First-principles data

Compound, Symmetry, Theory, ΔH_f [eV per atom], experimental value
manganese titanium selenide (MnTiSe4), #10, r²SCAN, -0.96, -
In2 S5 Te1, #1, r²SCAN+rVV10, -0.37, -
sodium tin sulfide (NaSnS2), #166, r²SCAN+rVV10, -0.83, -
yttrium bismuth telluride (YBi3Te6), #160, HSE06+D3, -0.60, -
lithium lutetium oxide (Li4Lu2O5), #65, r²SCAN, -2.80, -
L12 ZrAl3, Pm-3m, r²SCAN, -0.50, ZrAl3 (I4/mmm): formation enthalpy = -196 kJ/mol (Knudsen effusion)
Ta-Ru compound Ta8Ru, #148, r²SCAN+rVV10, -0.14, -
sulvanite-type copper tantalum sulfide, #215, r²SCAN, -0.72, -